According to r2SCAN+SOC, TaWGeSi3 (space group #99) ((100) plane strained biaxially by -1.6%) has a calculated E_gap of 0.00 eV.

At the DFT (LDA) level, Cd2HgMgTe4 (space group #25) shows an atomic volume of 32.6 Å³ per atom.

At the PBEsol+D3(BJ) level, ordered ZnS0.5Se0.5 (space group #122) (remark: doubtful: it includes the strain energy of another functional's geometry) shows a heat of formation of -0.73 eV atom⁻¹.

According to r2SCAN+SOC, V2WSi6 (space group #21) has an atomic volume of 12.8 Å³ per atom.

At the MACE-MPA-0 (machine-learned potential) level, In4C3 (space group #166) shows an incompressibility of 60 GPa.

At the DFT-r2SCAN level, NbPt2 (space group #71) shows a lattice parameter along the a axis of 2.807 Å, a b of 3.971 Å, a unit-cell edge length c of 8.518 Å, a ρ of 16.90 g/cm³, an average nearest-neighbor distance of 2.802 Å and a shortest Nb–neighbor distance in the first coordination shell of 2.806 Å. In experiments on it, a = 2.801, b = 3.951, c = 8.459 Å (diffraction, on the paper's own axes).

According to DFT-PBEsol, Mg2PtCu (space group #225) has a heat of formation of -0.47 eV atom⁻¹.

According to PET-OMAD-S (machine-learned potential), CuAgZnSiS4 (space group #82) has a G_VRH of 28.02 GPa, a Young's modulus E in the Hill approximation of 75.29 GPa, a C11 of 102.4 GPa, a C12 of 67.11 GPa, a C13 of 68.93 GPa and a C33 of 107.6 GPa.

At the DFT-r2SCAN level, CaTiPt2Al (space group #119) shows a lowest zone-center optical phonon frequency (negative if imaginary) of 105.6 cm⁻¹.

According to AM05, Co5IrNi3 (space group #157) has a heat of formation of 0.02 eV atom⁻¹.

At the rVV10 level, Li2HfCl6 (space group R-3) (-1% uniaxial strain along [11-20]) shows an atomic volume of 22.2 Å³ per atom.

According to ωB97X, BaCa2P2 (space group #164) has a calculated E_gap of 6.52 eV.

According to DD-r2SCANH, KNaS (space group #194) has a calculated E_gap of 4.42 eV.

At the DFT-r2SCAN level, Nb4V2C3 (space group #157) shows a 300 K lattice-scattering resistivity in the basal plane of 32.68 μΩ·cm, a phonon resistivity ρ_ph parallel to c at T = 300 K of 26.44 μΩ·cm, an EPC constant λ of 0.209 and a mean free path l_e of conduction electrons at 300 K of 9.537 nm.

At the SevenNet-l3i5 (machine-learned potential) level, Rh4Zn3Al (space group #139) (remark: without LO-TO splitting) shows a highest Γ-point phonon frequency of 278 cm⁻¹.

According to SCAN+rVV10, HfNbF6 (space group #225) (remark: doubtful: a missing or small moment may come from starting with too little spin, or none) has an atomic volume of 17.5 Å³ per atom.